Computed values

1. tetragonal Zn2TeSe (#122): r2SCAN+rVV10 bulk modulus 59 GPa
2. YbO (Fm-3m): r2SCAN meta-GGA bulk modulus 132 GPa; vs lab value: bulk modulus 130 GPa (give or take 10, by x-ray diffraction under pressure)
3. PbThCl6 (P-31c): r2SCAN+rVV10 bulk modulus 20 GPa
4. orthorhombic Cs2SnF4 (#63): r2SCAN meta-GGA bulk modulus 12 GPa
5. monoclinic NiAl5O9 (#9): r2SCAN+U bulk modulus 247 GPa
6. Cs2CrO4 (Pnma): r2SCAN meta-GGA bulk modulus 25 GPa
7. LuHf2Pt3Sn2Bi (Imm2): r2SCAN meta-GGA bulk modulus 133 GPa
8. triclinic Fe11Ti(PO4)8 (#2): r2SCAN+U bulk modulus 97 GPa
9. triclinic CaSn3F12 (#2): r2SCAN meta-GGA bulk modulus 11 GPa
10. Cu24Al7Sb (Pm-3m): DFT-LDA bulk modulus 164 GPa
11. orthorhombic Ti10Si3B17 (#63): DFT (PBEsol) bulk modulus 237 GPa
12. monoclinic NaCu2O4 (#13): r2SCAN meta-GGA bulk modulus 64 GPa
13. Ba4Ta6O13 (I4/mmm): r2SCAN meta-GGA bulk modulus 167 GPa
14. orthorhombic TaS2Br2 (#70): r2SCAN meta-GGA bulk modulus 28 GPa
15. triclinic CsKIn2Sb2Te2 (#2): r2SCAN+rVV10 bulk modulus 17 GPa
16. BaC6 (P63/mmc): r2SCAN+rVV10 bulk modulus 152 GPa
17. AgNb2O6 (P21/c): r2SCAN meta-GGA bulk modulus 111 GPa
18. InAsTe3 (P21/m): r2SCAN+rVV10 bulk modulus 32 GPa
19. hexagonal Sc4C2SbH2 (#194): r2SCAN meta-GGA bulk modulus 112 GPa
20. monoclinic AuIn11Si12Se36 (#5): r2SCAN+rVV10 bulk modulus 32 GPa
21. hexagonal ScGa3 (#194): r2SCAN meta-GGA bulk modulus 84 GPa
22. monoclinic Mg2ZnO3 (#12): r2SCAN meta-GGA bulk modulus 175 GPa
23. cubic MgAuIn (#216): DFT (PBEsol) bulk modulus 73 GPa
24. tetragonal Fe5Te4 (#99): r2SCAN meta-GGA bulk modulus 35 GPa